First-principles data

In₂Ga₃AlP₆ in #8 by BLYP -> calculated largest eigenvalue gap in the neighborhood of the Fermi level 1.227 eV, calculated E_gap (HOMO-LUMO) 1.227 eV
Cd₅ZnSe₆ in #146 by B3LYP -> calculated largest eigenvalue gap in the neighborhood of the Fermi level 1.997 eV, calculated E_gap (HOMO-LUMO) 1.997 eV
W3MoO12 in P4mm by DFT-r2SCAN -> calculated largest eigenvalue gap in the neighborhood of the Fermi level 0.449 eV, calculated E_gap (HOMO-LUMO) 0.449 eV
ferroelectric LiTaO₃ in #161, neutral missing Ta atom (v_{Ta}), 40-atom supercell by WC -> calculated largest eigenvalue gap in the neighborhood of the Fermi level 2.251 eV, calculated E_gap (HOMO-LUMO) 0.000 eV; vs observed: undoped LiTaO3 (R3c): band gap = 4.7 eV
CdHgZnTe3 in P3m1 by optB88-vdW -> calculated largest eigenvalue gap in the neighborhood of the Fermi level 0.241 eV, calculated E_gap (HOMO-LUMO) 0.241 eV
WSeS in #12, neutral Se self-interstitial (Seᵢ), 24-atom supercell by HSE06@PBE -> calculated largest eigenvalue gap in the neighborhood of the Fermi level 1.108 eV, calculated E_gap (HOMO-LUMO) 1.108 eV; vs observed: WSeS (P3m1): optical gap = 1.9 eV (film, 1 layer, 0 K, photoluminescence)
VCoSi in #119, (001) biaxial strain ε∥ = -1%, ordered-cell indexing by vdW-DF-cx -> calculated largest eigenvalue gap in the neighborhood of the Fermi level 0.499 eV, calculated E_gap (HOMO-LUMO) 0.499 eV
TaNbO₅ in #31, P on the O site (P_{O}) (next to 2 Nb and 1 Ta), site fraction 1/20 by DFT-PBE -> calculated largest eigenvalue gap in the neighborhood of the Fermi level 0.290 eV, calculated E_gap (HOMO-LUMO) 0.290 eV
InAlSb2 in P3m1, neutral Al-on-Sb antisite (site 6 of 6), 36-atom cell by PW91 -> calculated largest eigenvalue gap in the neighborhood of the Fermi level 0.207 eV, calculated E_gap (HOMO-LUMO) 0.000 eV
SnSi5C6 in P3m1 by DFT-r2SCAN -> calculated largest eigenvalue gap in the neighborhood of the Fermi level 1.059 eV, calculated E_gap (HOMO-LUMO) 1.059 eV
In₄Te₂SeS in #156, Sb on the Se site (Sb_{Se}), site fraction 1/4 by r2SCAN+D3(BJ)-ATM -> calculated largest eigenvalue gap in the neighborhood of the Fermi level 0.462 eV, calculated E_gap (HOMO-LUMO) 0.000 eV
SnSi₅N₈ in #166 by DFT-r2SCAN -> calculated largest eigenvalue gap in the neighborhood of the Fermi level 3.103 eV, calculated E_gap (HOMO-LUMO) 3.103 eV
GeSiO4 in Pmmm, Fe substituting for Ge (site 1 of 2), 25% Fe by HSEsol -> calculated largest eigenvalue gap in the neighborhood of the Fermi level 1.786 eV, calculated E_gap (HOMO-LUMO) 1.786 eV, total spin moment ms of the cell 2 μB, largest single-site spin moment (m_max) 1.811 μB
rutile-type SiO₂, P on the O site (P_{O}), (001)-oriented, in-plane biaxial strain of +1%, 1 of 16 sites doped by DFT-r2SCAN -> calculated largest eigenvalue gap in the neighborhood of the Fermi level 1.812 eV, calculated E_gap (HOMO-LUMO) 1.555 eV; vs observed: undoped SiO2 (P42/mnm): optical gap = 8.75 eV (single crystal, 290 K, optical absorption threshold)
GeSi₃O₈ in #5, B on the Si site (B_{Si}) (site 2 of 2), site fraction 1/6 by PBE+D3(BJ) -> calculated largest eigenvalue gap in the neighborhood of the Fermi level 4.560 eV, calculated E_gap (HOMO-LUMO) 0.193 eV
MnSiN₂ in #33, Sb on the Si site (Sb_{Si}), site fraction 1/8 by r2SCAN+rVV10 -> calculated largest eigenvalue gap in the neighborhood of the Fermi level 0.870 eV, calculated E_gap (HOMO-LUMO) 0.416 eV; vs observed: undoped MnSiN2 (Pna21): band gap = 3.5 eV (powder, diffuse reflectance)
W2S3Te in R3m by MS2 -> calculated largest eigenvalue gap in the neighborhood of the Fermi level 0.494 eV, calculated E_gap (HOMO-LUMO) 0.494 eV
HfSiO₄ in #216 by HSE06@PBE -> calculated largest eigenvalue gap in the neighborhood of the Fermi level 6.470 eV, calculated E_gap (HOMO-LUMO) 6.470 eV; vs observed: HfSiO4 (amorphous): band gap = 6.0 eV
alpha-LiAlO₂ by DFT-HSE06 -> calculated largest eigenvalue gap in the neighborhood of the Fermi level 8.345 eV, calculated E_gap (HOMO-LUMO) 8.345 eV
MgZn₃O₄ in #156, Cd on the Mg site (Cd_{Mg}), site fraction 1/4 by DFT-HSE06 -> calculated largest eigenvalue gap in the neighborhood of the Fermi level 2.712 eV, calculated E_gap (HOMO-LUMO) 2.712 eV; vs observed: Mg0.25Zn0.75O (alloy, wurtzite, P63mc): band gap = 3.8 eV (film, 300 K, optical absorption)
Ba2LaTaO6 in C2/m by DFT-PBE -> calculated largest eigenvalue gap in the neighborhood of the Fermi level 3.725 eV, calculated E_gap (HOMO-LUMO) 3.725 eV
MgSO₄ in #62 by mBJ -> calculated largest eigenvalue gap in the neighborhood of the Fermi level 8.613 eV, calculated E_gap (HOMO-LUMO) 8.613 eV
tetragonal scheelite BiVO4 in I41/a, neutral Bi vacancy, 24-atom cell by DFT-PBEsol (remark: doubtful: the moment doesn't fit the electron count, so bands are partly filled on this k-mesh) -> calculated largest eigenvalue gap in the neighborhood of the Fermi level 1.532 eV, calculated E_gap (HOMO-LUMO) 0.000 eV
ZnGaAlO₄ in #74, Li on the Zn site (Li_{Zn}), site fraction 1/4 by DFT (LDA) -> calculated largest eigenvalue gap in the neighborhood of the Fermi level 3.544 eV, calculated E_gap (HOMO-LUMO) 0.000 eV